According to optB86b-vdW, cubic SrTiO3 (Pm-3m) (remark: without LO-TO splitting) has a highest optical phonon frequency at Γ of 531 cm-1. Experimentally, it has a highest zone-centre phonon of 546 cm⁻¹ (cubic perovskite, earlier experimental reports).
At the r2SCAN+D4 level, CoSn-type PbRh shows a V/N of 20.7 Å³/atom. Measurements on it find a volume of 20.61 Å³/atom (diffraction).
According to vdW-DF-cx, ClFeO (Pmmn, No. 59) has a polycrystalline shear modulus G of 21.6 GPa, an isotropic modulus of elasticity E of 52.9 GPa, a Poisson's ratio (polycrystalline average) of 0.224, an elastic constant C11 of 126 GPa, an elastic constant C12 of 48.9 GPa and an elastic constant C13 of 9.7 GPa.
At the vdW-DF2 level, zinc-blende SZn shows a calculated direct band gap of 1.53 eV. Experimentally, it has a band gap of 3.6 eV (sphalerite).
According to B3LYP, chalcopyrite MgP₂Si (I4̄2d, No. 122) has an E_form of -0.59 eV atom⁻¹.
At the r2SCANh level, pyrite-type OsS₂ (Pa3̄, No. 205) (on the r2SCAN structure) shows a calculated direct band gap of 1.07 eV.
According to revPBE+D3, tetragonal F₄LiY has a highest Γ phonon frequency (with NAC) of 566 cm-1.
According to BEEF-vdW, empressite (AgTe) has an E_form of -0.04 eV atom⁻¹.
At the B3LYP level, ClOTi (Pmmn, No. 59) (remark: it relaxed far from the starting structure) shows a spin moment per Ti atom of 0.69 μ_B.
According to r2SCAN+D3, VCl3 (R-3) has a spin moment per V atom of 1.72 μ_B.
According to r2SCAN0, CeS (Fm-3m) has a spin moment per Ce atom of 1.05 μ_B. In the lab, it shows an ordered moment of 0.57 μB (for Ce).
According to DFT (r2SCAN), PRbSe₆ (Pca2₁, No. 29) has a V/N of 30.6 Å³/atom. Experiment gives it a volume of 28.92 Å³/atom (293 K, diffraction).